Calculated properties

According to HSE06+D3, Mn3Al2Si3O12 [#230] (remark: D3 may have made this false) has a calculated Eg (direct) of 5.55 eV.
According to vdW-DF-cx, UB2 [P6/mmm] has a ΔHf of -0.62 eV/atom. In the lab, UB2 (P6/mmm) shows a formation enthalpy of -161.6 kJ/mol, or -0.5583 eV/atom (298 K).
According to optB86b-vdW, Hf3Si2 [P4/mbm] has a lattice parameter a of 7.008 angstrom and a unit-cell parameter c of 3.632 angstrom. When it is measured, a = 6.982 Å (powder, Debye-Scherrer X-ray diffraction).
At the vdW-DF-cx level, B2 TiCo [Pm-3m] shows a ΔHf of -0.41 eV/atom. As measured, TiCo (Pm-3m) has a formation enthalpy of -82.6 kJ/mol (298 K, direct synthesis calorimetry).
At the vdW-DF2 level, orthorhombic BaBr2 shows a lattice parameter a of 8.520 angstrom, a b lattice parameter of 5.098 angstrom and a unit-cell parameter c of 10.221 angstrom. In the lab, it shows a = 8.276, b = 4.956, c = 9.919 Å (quoted from Brackett et al., on the paper's own axes).
According to MS2, Ca(OH)2 [P-3m1] (remark: without LO-TO splitting) has a highest Γ-point phonon frequency of 3739 cm-1. As measured, it has a highest zone-centre phonon of 3620 cm⁻¹ (Raman spectroscopy).
According to optB86b-vdW, witherite (BaCO3) has a volume per atom of 15.0 Å³/atom. Experimentally, it has a volume of 15.19 Å³/atom (diffraction).
According to DD-RSH-CAM with spin-orbit coupling, SrSeO4 [P21/c] (on the r2SCAN structure) has a calculated electronic band gap of 8.65 eV.